Computed values

At the DFT (PBEsol) level, wurtzite AlP (P63mc) shows an elastic constant C33 of 171.8 GPa and an elastic constant C44 of 35.91 GPa.

According to PET-OMat-S (machine-learned potential), the indium gallium oxide InGaO₃ (#8) (-1.2% uniaxial strain along [010]) has a V/N of 12.7 Å³/atom. In the lab, unstrained InGaO3 (P63/mmc) shows a volume of 11.42 Å³/atom (diffraction).

At the PET-OMAD-S (machine-learned potential) level, ordered Zr₀.₄Ti₀.₆N (#12) (+2% uniaxial strain along [001]) shows a V/N of 10.4 Å³/atom.

At the MS2 level, TaMo₂ intermetallic (#164) shows a N(E) within ~0.2 eV of E_F of 0.501 states/eV per atom and a Fermi velocity averaged over the Fermi surface of 7.576 10⁵ m/s.

At the DFT (PBEsol) level, ordered Mg₀.₄Zn₀.₆Te (#44) shows a ΔE_f of -0.55 eV per atom.

At the HSE06@PBE level, scheelite-type KO₄I shows a calculated band-gap energy of 4.11 eV.

According to CHGNet 0.3.0 (machine-learned potential), SrFeCO₂ (#123) (+0.75% uniaxial strain along [001]) has a strain energy per atom of 0.523 meV per atom and a uniaxial normal stress (compression negative) of 1.720 GPa.

According to rVV10, the titanium rhenium sulfide TiReS₄ (#187) (at 1 GPa) has a N(E) within ~0.2 eV of E_F of 0.736 states/eV per atom.